DFT results

Crystal  Symmetry  Case  Functional  Remark  Theoretical band gap [eV]  experiment
trigonal Al3As2B3Sb4  P3m1  -2.4% biaxial strain in (0001), no Poisson relaxation  HSE  -  0.00  -
trigonal S7Se3Ti2Zr3  P3m1  -  LDA  -  0.00  -
CuZnO2  P3m1  +1% uniaxial strain along [1-100]  r²SCAN  -  0.00  -
trigonal CdO3Zn2  P3m1  +2.25% equibiaxial strain in (10-10)  PBEsol+D3  -  0.00  -
h-boron nitride  P6_3/mmc  -  GW (G0W0 from PBE)  -  5.09  band gap 6.4 eV (hexagonal, approximate)
YAB (Al3B4O12Y)  R32  P = 8 GPa  HSE  -  7.49  Al3B4O12Y (R32) at ambient pressure: optical gap 7.29 eV (vacuum-ultraviolet transmission cutoff)
orthorhombic MgPbSnTe3  Imm2  +1% equibiaxial strain in (100)  BLYP  doubtful: the gap is so narrow that the bands may be crossed or inverted  0.08  -
monoclinic Cs2Hg2Se3  C2/m  -  GW (G0W0 from r²SCAN)  -  1.28  -
Cs2SnCl2At2  I4/mmm  at 1 GPa  HSE  -  1.96  -
δ-WN  P-6m2  +4.5% shear strain between [0001] and [1-100]  r²SCAN  -  0.00  -
Ga2Si2S5O  Cm  -  DD-r²SCANH  -  2.30  -
cubic In7Li  Fm-3m  -  HSE  -  0.00  -